Calculations on O3 Sb1 Sc1 (#12) with PBEsol (remark: without LO-TO splitting) yield a highest Γ-point phonon frequency of 566 cm^-1.
Calculations on CaScS2 (P63/mmc) with PET-OMAD-S (machine-learned potential) (remark: without LO-TO splitting) yield a highest Γ-point phonon frequency of 313 cm^-1.
With PET-OMAD-S (machine-learned potential), we obtain for Pd2 Pt1 Zr1 (#123) (remark: without LO-TO splitting) a highest Γ-point phonon frequency of 188 cm^-1.
With SevenNet-l3i5+D3(BJ) (machine-learned potential), we obtain for Mg3 O5 Sr2 (#71) (+1.6% [001] uniaxial strain) (remark: without LO-TO splitting) a highest Γ-point phonon frequency of 575 cm^-1.
Calculations on Ca2 Co2 Mg1 (#71) with r2SCAN (remark: doubtful: it relaxed to a cell whose proportions differ from the given one's by over 8%; without LO-TO splitting) yield a highest Γ-point phonon frequency of 272 cm^-1.
With PBEsol, we obtain for LaFe2Ge2 (I4/mmm) (+0.8% uniaxial strain along [100]) (remark: without LO-TO splitting) a highest Γ-point phonon frequency of 318 cm^-1.
With HSE06, we obtain for Hf1 La2 O6 Sr1 (#146) (remark: without LO-TO splitting) a highest Γ-point phonon frequency of 637 cm^-1.
Calculations on BaP2 (I41/amd) with PET-OMat-S (machine-learned potential) (remark: doubtful: it relaxed to a cell whose proportions differ from the given one's by over 8%; without LO-TO splitting) yield a highest Γ-point phonon frequency of 378 cm^-1.
Calculations on Ta2WZrSe8 (P3m1) with r2SCAN+rVV10 (remark: without LO-TO splitting) yield a highest Γ-point phonon frequency of 296 cm^-1.
Calculations on ordered In0.2Al0.8P0.6As0.4 (#44) ((001)-plane biaxial strain: -2.4%) with HSE06 (remark: without LO-TO splitting) yield a highest Γ-point phonon frequency of 464 cm^-1.
Experimentally, LaVO4 (monazite, P21/c) has a highest zone-centre phonon of 881 cm⁻¹ (infrared). With vdW-DF-cx, we obtain for tetragonal lanthanum vanadate (remark: without LO-TO splitting) a highest Γ-point phonon frequency of 867 cm^-1.
With HSE12s, we obtain for wurtzite magnesium telluride (ε_biax = +1.5% in the (0001) plane, all other strains zero) (remark: without LO-TO splitting) a highest Γ-point phonon frequency of 256 cm^-1.
Calculations on Br2 Ca1 Cl1 Sb1 Sr2 (#123) with HSE06 (remark: without LO-TO splitting) yield a highest Γ-point phonon frequency of 192 cm^-1.
Calculations on P2 Pb1 Rb4 (#166) with HSE06 (remark: without LO-TO splitting) yield a highest Γ-point phonon frequency of 208 cm^-1.
Experimentally, Sn (β-Sn, I41/amd) has a highest zone-centre phonon of 126.6 cm⁻¹ (Γ5 mode, zero-pressure value of fit to pressure data, Raman spectroscopy). With LDA, we obtain for white tin (tin) (-1% [001] uniaxial strain) (remark: without LO-TO splitting) a highest Γ-point phonon frequency of 129 cm^-1.
Calculations on ordered SnSe0.8Te0.2 (#166) with PET-MAD-S 1.6 (machine-learned potential) (remark: without LO-TO splitting) yield a highest Γ-point phonon frequency of 168 cm^-1.
With PBEsol, we obtain for CsVSe2 (C2/c) (remark: without LO-TO splitting) a highest Γ-point phonon frequency of 358 cm^-1.
Calculations on Ba2 N1 P1 Sr1 (#123) with optPBE-vdW (remark: without LO-TO splitting) yield a highest Γ-point phonon frequency of 180 cm^-1.
Calculations on ordered Hf0.5Ti0.5Al3 (#187) with PET-OMat-S (machine-learned potential) (remark: without LO-TO splitting) yield a highest Γ-point phonon frequency of 330 cm^-1.
With r2SCAN, we obtain for Br1 Te1 Tl3 (#12) (remark: without LO-TO splitting) a highest Γ-point phonon frequency of 103 cm^-1.
Calculations on Al3 Ni1 Pt2 (#160) ((11-20)-plane biaxial strain: +1%) with PBEsol (remark: without LO-TO splitting) yield a highest Γ-point phonon frequency of 326 cm^-1.
Calculations on PdSe2Br6 (P-1) with HSE06+D3 (remark: without LO-TO splitting) yield a highest Γ-point phonon frequency of 291 cm^-1.
With PET-MAD-S 1.6 (machine-learned potential), we obtain for Bi1 K2 Mg2 P1 (#99) (remark: without LO-TO splitting) a highest Γ-point phonon frequency of 299 cm^-1.
Calculations on Al1 Ga2 N5 Sb2 (#160) with PET-OMat-S (machine-learned potential) (remark: without LO-TO splitting) yield a highest Γ-point phonon frequency of 655 cm^-1.